Zr4Ni4TlPb3 in P-43m, no. 215 by DFT-PBEsol -> calculated energy band gap 0.00 eV
LaNbO4 in Cmc21 by DFT-HSE06 -> calculated energy band gap 4.42 eV [lab value: LaNbO4 (monoclinic fergusonite, C2/c): band gap 4.35 eV (powder, UV-vis diffuse reflectance)]
ThOTe in P4/nmm, no. 129 by DFT-HSE06 -> calculated energy band gap 1.42 eV [lab value: optical gap 1.45 eV (at an unstated temperature, by optical absorption, on a single crystal)]
Ga(H2PO2)3 in R-3, no. 148 by DFT-HSE06 -> calculated energy band gap 7.05 eV
Li2CN2 in R-3m, no. 166 by DD-r²SCANH -> calculated energy band gap 6.91 eV
GaB2F7 in P1 by an optimally tuned hybrid with spin-orbit coupling -> calculated energy band gap 9.38 eV
Mg7HgTa4O18 in P3 by DFT-HSE06 -> calculated energy band gap 4.28 eV
Na5BiO5 in C2/m, no. 12 by DD-r²SCANH with spin-orbit coupling -> calculated energy band gap 3.66 eV
PdCu4Al2 in R-3m by DFT-r2SCAN -> calculated energy band gap 0.00 eV
La2PoO2 in I4/mmm, no. 139 by DFT-HSE06 -> calculated energy band gap 2.31 eV
LiPbF3 in R3c, no. 161 by DFT-HSE06 -> calculated energy band gap 5.67 eV
Ca3PN in Pnma by DFT-HSE06 -> calculated energy band gap 2.07 eV
Ni3InGa2 in P6/mmm, no. 191 by DFT-r2SCAN -> calculated energy band gap 0.00 eV
NaAlP2S6 in Fdd2 by GW (G0W0 from r²SCAN) -> calculated energy band gap 4.53 eV
PrOsC2 in Amm2, no. 38 by DFT-r2SCAN (remark: 4f levels left out) -> calculated energy band gap 0.00 eV
CuNi2InS4 in I-42m, no. 121 by DFT-PBEsol -> calculated energy band gap 0.00 eV
K2ZnCl4 in Pnma by DFT-HSE06 -> calculated energy band gap 5.96 eV
Y(OH)2Br in P21/m by optB86b-vdW -> calculated energy band gap 3.78 eV
2H-InAs by DFT-HSE06 -> calculated energy band gap 0.47 eV [lab value: InAs (wurtzite, P63mc): band gap 0.48 eV (nanostructure, 10 K, polarized photocurrent spectroscopy)]
Ba2GeTe4 in P21/m, no. 11 by DFT-HSE06 -> calculated energy band gap 1.20 eV
BaMgGe in P4/nmm, no. 129 by DFT-r2SCAN -> calculated energy band gap 0.00 eV
CsAsF6 in R-3, no. 148 by DFT-r2SCAN -> calculated energy band gap 6.78 eV
CsMg2BiTe in I4mm, no. 107 by DFT-HSE06 -> calculated energy band gap 1.92 eV
GeSiO3 in R-3, no. 148 by DFT-HSE06 -> calculated energy band gap 3.85 eV